Computed values

RbAu3Se2 (space group P-3m1), +3.6% biaxial strain in the (0001) plane
functional: revPBE
volume: 34 Å³ per atom
experiment: unstrained RbAu3Se2 (P-3m1): volume 28.17 Å³/atom (diffraction)

WMoSe3Te (space group P3m1), -3.6% biaxial strain in the (0001) plane, other dimensions held
functional: DFT-LDA
computed band gap: 0.5 eV

NaFeF3 (space group Cmcm), +0.5% biaxial strain in the (010) plane
functional: MACE-MPA-0 (machine-learned potential)
volume: 13 Å³ per atom
experiment: unstrained NaFeF3 (Cmcm): volume 11.95 Å³/atom (300 K, diffraction)

Y3TaO7 (space group C2221)
functional: hybrid DFT (HSE06)
computed band gap: 5.1 eV

Sn2TiSiO8 (space group I-4m2)
functional: DFT (PBEsol)
density: 5.378 g/cm³
mean distance to the nearest neighbour: 1.779 Å
lattice constant a: 6.562 Å
lattice constant c: 6.329 Å
mean distance from the Sn site to its 8 nearest neighbours: 2.210 Å

KLiNb2Se4 (space group P-3m1)
functional: DFT (PBE)
remark: doubtful: it includes the strain energy of another functional's geometry
formation energy: -1.0 eV per atom

Ca2CuO2Br2, isolated sheet, +0.8% biaxial strain in its plane
functional: DFT-LDA
remark: without LO-TO splitting
highest zone-center phonon frequency: 653 cm⁻¹

CsRbAgInI6 (space group F-43m)
functional: PET-MAD-S 1.6 (machine-learned potential)
shear modulus (Hill average): 11.24 GPa
Young's modulus (Hill average): 29.05 GPa
elastic constant C11: 44.71 GPa
elastic constant C12: 12.54 GPa
elastic constant C44: 8.81 GPa

Ag3Au5 (space group I4/mmm)
functional: SevenNet-l3i5 (machine-learned potential)
shear modulus (Hill average): 16.05 GPa
Young's modulus (Hill average): 46.10 GPa
elastic constant C11: 142.2 GPa
elastic constant C12: 105.2 GPa
elastic constant C13: 110.7 GPa
elastic constant C33: 139.1 GPa

AlSb (space group F-43m), +2% biaxial strain in the (001) plane
functional: SCAN
remark: without LO-TO splitting
highest zone-center phonon frequency: 313 cm⁻¹
experiment: unstrained AlSb (F-43m): highest zone-centre phonon 319 cm⁻¹ (infrared reststrahlen reflectivity)

hexagonal diamond Si
functional: GW (G0W0 from PBE)
computed band gap: 1.0 eV
experiment: band gap 1.2 eV (4-layer polytype, optical transmission)

In3Ga3N4As2 (space group Cm), +2% biaxial strain in the (001) plane
functional: DFT (PBEsol)
lattice constant a: 13.72 Å
lattice constant b: 3.608 Å
lattice constant c: 8.602 Å
density: 6.158 g/cm³
mean distance to the nearest neighbour: 2.108 Å
shortest distance from Ga to its first shell of neighbours: 1.931 Å